Calculated properties

- hexagonal Ti2Sn intermetallic (P63/mmc, #194): LAK calculated Eg 0.0 eV
- monoclinic C3H9ClSn (P21/m, #11), external pressure of 2 GPa: HSE06+D3 calculated Eg 6.2 eV
- rhombohedral Rb2KAu3Bi2 intermetallic (R-3m, #166), [0001]–[11-20] shear strain: +1.5%: TPSSh calculated Eg 1.5 eV
- monoclinic Ag2MgGeTe4 (C2, #5): evGW0@r2SCAN calculated Eg 1.0 eV
- orthorhombic cadmium tin oxide (Cd2SnO4) (Pbam, #55): DFT-LDA calculated Eg 0.4 eV
- tetragonal HfCdGa2 intermetallic (P4/mmm, #123): HSEsol calculated Eg 0.0 eV
- orthorhombic zirconium hafnium sulfide (ZrHf2S) (Cmcm, #63): GGA-PBEsol calculated Eg 0.0 eV
- rhombohedral yttrium indium zirconium telluride (Y3In3ZrTe8) (R-3m, #166): GGA-PBEsol calculated Eg 0.0 eV
- beta-InSe (P63/mmc), +2% uniaxial strain along [0001], other dimensions held: GW (G₀W₀@HSE06) calculated Eg 1.7 eV [observed: unstrained InSe (P63/mmc): band gap = 1.27 eV (300 K, optical absorption)]
- monoclinic Co2CuFeLa4Ge8 (Cm, #8): optB88-vdW calculated Eg 0.0 eV
- trigonal indium mercury gallium fluoride (InHgGaF6) (P312, #149): SOGGA11-X calculated Eg 3.7 eV
- Gd2Zn2Cu (C2/m): HSE calculated Eg 0.0 eV
- K2NiF4-type Ca2GeO4 (I4/mmm, #139), (001) in-plane biaxial strain of +1.5%: HSE calculated Eg 4.9 eV
- triclinic C10H8I2F2N2Pt (P-1, #2), external pressure of 0.5 GPa: HSE06+D3(BJ) calculated Eg 3.0 eV
- hexagonal SrIr2In9 intermetallic (P6/mmm, #191), (11-20) in-plane biaxial strain of +2.4%: DFT-LDA calculated Eg 0.0 eV
- C10H10Fe (P21/c): optB88-vdW calculated Eg 2.5 eV